Calculated properties

* NiPS3, neutral P vacancy in a sheet, 30-atom cell, from the pure elements: PBEsol (remark: doubtful) formation energy -0.54 eV
* BaHfCCl (space group R3m), (11-20) surface, 5.4 Å film: PBE density of states within about 0.2 eV of the Fermi energy 0.373 states/eV per atom
* GeNiPdSi, thin (010)-oriented layer, ≈12-Å-thick layer, indices in the ordered crystal's lattice basis: PBE lattice parameter along the a axis 3.367 Å, lattice parameter b 6.027 Å, average nearest-neighbor distance 2.383 Å, thickness between the outermost atoms 10.61 Å
* InGaAsBi (space group R3m), (11-20) surface, 13.2 Å film: r²SCAN ionisation energy 4.55 eV
* (110) MoSi4W surface (space group P4/mmm), 6.8-Å-thick slab: optB88-vdW calculated E_gap 0.00 eV
* AgC2KMo2 (space group P-6m2), neutral molybdenum vacancy (VMo), simulation box of 24 atoms: PBE avg. 1NN radial relaxation around the defect (+ outward, − inward) 0.186 Å, largest host-atom relaxation distance 0.197 Å
* In2AgSn (space group P4/mmm), (110) surface, 7.0 Å film: PET-OMat-S (machine-learned potential) E_surf 0.37 J/m²
* AlInO6ScY (space group R3): PBE excess enthalpy over a mechanical mixture of R3 Sc2InAlO6 and R3 Y2InAlO6 16.94 meV per atom
* Pb2SSe (space group R-3m), neutral sulfur vacancy (VS), pure-element reservoirs, 28-atom supercell: PBEsol (remark: doubtful) formation energy 2.08 eV
* InGa2Sb2As (space group P3m1), (11-20) surface, 8.6 Å film: PBEsol ionisation energy 4.67 eV
* α-O4Sr2V: r²SCAN density of states within about 0.4 eV of the Fermi energy 0.268 states/eV per atom, electron spin polarization in an energy window around E_F 93.33 %, highest spin moment of any atom 0.784 μB
* (100) CrO4Ti surface (space group Pmn21), 7.3-Å-thick slab: PBEsol net magnetic moment μ 0.33 Bohr magnetons per atom
* MoSe2, P substituting for Se in a sheet, 7.14% P: PBEsol thickness between the outermost atoms 3.354 Å, average bond length at the dopant site (3 nearest neighbors) 2.367 Å, change in the in-plane area per atom 0.305 %
* RuTe2 (space group Pa-3), (001) surface, 12.9 Å film: PBE0@PBE calculated lowest direct band-gap energy E_dir 1.557 eV
* HLiO (space group P4/nmm), nanosheet, layer number N = 1: PBE+D3(BJ) E_vac − E_CBM 1.16 eV
* MgO5Zn4 (space group Imm2), neutral zinc vacancy (VZn) (site 1 of 2), simulation box of 30 atoms: PBEsol (remark: doubtful: the moment doesn't fit the electron count, so bands are partly filled on this k-mesh) calculated widest band gap in the vicinity of the Fermi level 1.254 eV, calculated occupied-unoccupied gap 0.000 eV [measured: Mg0.2Zn0.8O (wurtzite, P63mc): band gap 3.58 eV (film, 300 K, UV-Vis transmittance and reflectance)]